According to GAM, Ga4N2PAs (P3m1) (P3m1 order with 20% unlike pairs) (remark: doubtful: it includes the strain energy of another functional's geometry) has a heat of formation of 0.01 eV/atom. At the rev-vdW-DF2 level, PdV2S6 (C2/m, no. 12) shows a DOS near E_F (about ±0.2 eV) of 0.660 states/eV per atom. According to DFT-LDA, a sheet of SnInBiTe4 (remark: doubtful) has an E_vac − E_VBM of 5.33 eV. According to DFT (PBEsol), Ti5SnSi2 (I4/mcm, no. 140) has an atomic volume of 16.2 Å3/atom. At the vdW-DF-C09 level, Mg4Bi2O (I4/mmm, no. 139) shows an atomic volume of 20.5 Å3/atom. At the r2SCAN+D3(BJ) level, In7GaSe4S4 (P3m1, no. 156) (+1.5% biaxial strain in the (0001) plane) shows a harmonic mean of the directional hole effective masses of 0.297 m₀, an energy relative to the unstrained structure of 3.388 meV atom⁻¹ and an avg. in-plane stress (+ = tension) of 1.338 GPa. At the r2SCAN+D3(BJ) level, PF3 (P63) (at 1 GPa) (remark: doubtful) shows a harmonic mean of the directional hole effective masses of 7.147 m₀. At the r2SCAN meta-GGA level, Au6Si (R-3m, no. 166) shows an atomic volume of 17.4 Å3/atom. According to optB88-vdW, C5H11NO5 (Cc, no. 9) has a calculated minimum direct energy gap of 5.210 eV. According to DFT (PBEsol), Hf4Mn2Fe3Co3 (C2/m) has an atomic volume of 13.3 Å3/atom. According to HSE06+D3, C14H14N4O4 (P-1, no. 2) (at 2 GPa) has a calculated band gap E_g of 3.08 eV. According to MACE-MPA-0 (machine-learned potential), CaMgO4 (P-1, no. 2) (P-1 order with 58% unlike pairs) has an atomic volume of 11.6 Å3/atom. At the r2SCAN meta-GGA level, GeSi13 (Cm, no. 8) (at 0.5 GPa) shows a maximum first-shell Si–neighbour separation r_max of 2.393 Å and a ΔV/V of -0.515 %. According to PBEsol+D3(BJ), In5GaP4Sb2 (Pmm2, no. 25) (-0.8% biaxial strain in the (010) plane) has a calculated band gap E_g of 0.00 eV. At the PET-MAD-S 1.6 (machine-learned potential) level, Ba4AsSe3 (Pm-3m) shows a minimum optical phonon frequency ω_min at the Γ point (imaginary modes negative) of 58.30 1/cm. According to r2SCAN meta-GGA, BaVCoP2 (I-4m2, no. 119) (at 1.5 GPa) has a cell parameter a of 3.840 Å, a lattice constant c of 12.84 Å, a density of 5.423 g/cm3, a mean nearest-neighbour distance of 2.510 Å, a smallest first-neighbour distance of barium of 3.335 Å and a maximum first-shell Ba–neighbour separation r_max of 3.840 Å. According to rVV10, C18H8N4O2 (C2/m, no. 12) (at 2 GPa) has an atomic volume of 8.8 Å3/atom. Experimentally, C18H8N4O2 (C2/m) at ambient pressure has a volume of 10.04 Å³/atom (296 K, diffraction). According to GFN1-xTB (tight binding), Al5P2As2Sb (C2, no. 5) has a bulk modulus B of 70 GPa. According to rev-vdW-DF2, ZrMo3S5Te3 (P3m1, no. 156) has a DOS near E_F (about ±0.4 eV) of 0.297 states/eV per atom, a spin polarization near the Fermi level of 5.27 % and a largest atomic spin magnetic moment of 0.144 μB. At the HSE06 hybrid DFT level, Na2NiO3 (C2/m, no. 12) (on the lattice of Na2PdO3) shows a calculated minimum direct energy gap of 2.376 eV. At the DFT (PBEsol) level, LaAlOSe2 (P4/nmm, no. 129) shows an atomic volume of 20.5 Å3/atom. According to HSE06+D3, Br3F (Cmc2_1, no. 36) has a calculated minimum direct energy gap of 3.138 eV and a harmonic mean of the directional hole effective masses of 3.273 m₀. According to r2SCAN meta-GGA, IrCoZn6 (Pmm2, no. 25) has a cell parameter a of 4.214 Å, a b of 5.225 Å, a lattice constant c of 4.757 Å, a density of 10.20 g/cm3 and a mean nearest-neighbour distance of 2.556 Å. At the DFT (PBEsol) level, CoAu7 (I4/mmm, no. 139) (remark: not the ground state) shows a net magnetization of 0.22 μB/atom. According to HSE06 hybrid DFT, MnFe2Si (Fm-3m, no. 225) (remark: doubtful: the run may have ended in a false, metastable or unconverged electronic or spin state) has a net magnetization of 1.92 μB/atom. Measurements on MnFe2Si (Fm-3m) find a saturation moment per atom of 0.575 μB (saturation magnetization). According to PET-MAD-S 1.6 (machine-learned potential), YGa12 (Fm-3m, no. 225) has a Hill shear modulus of 36.68 GPa, a Young's modulus (Voigt–Reuss–Hill average) of 90.63 GPa, a C11 of 87.01 GPa, a C12 of 42.06 GPa, a C44 of 50.95 GPa and a VRH Poisson's ratio of 0.235. According to DFT (PBEsol), Cs2InBiI6 (R-3) has an electron effective mass of 0.12 m₀. According to PET-OMAD-S (machine-learned potential), BaMg2AgSi (I4mm, no. 107) (remark: without LO-TO splitting) has a highest phonon wavenumber at q = 0 (without LO–TO splitting) of 269 1/cm. At the r2SCAN+SOC level, BaSrHfS4 (Cmmm, no. 65) (-0.5% biaxial strain in the (001) plane) (remark: doubtful) shows an electron effective mass of 0.27 m₀. At the r2SCAN meta-GGA level, Li7Mg5Ni4Ag2 (Cm, no. 8) shows a calculated band gap E_g of 0.00 eV. According to HSE06 hybrid DFT, ErOF (R-3m) (+2% biaxial strain in the (0001) plane) has a largest atomic spin magnetic moment of 2.956 μB. At the vdW-DF2 level, L21 NbCo2Al (-1% uniaxial strain along [001]) shows an atomic volume of 13.9 Å3/atom.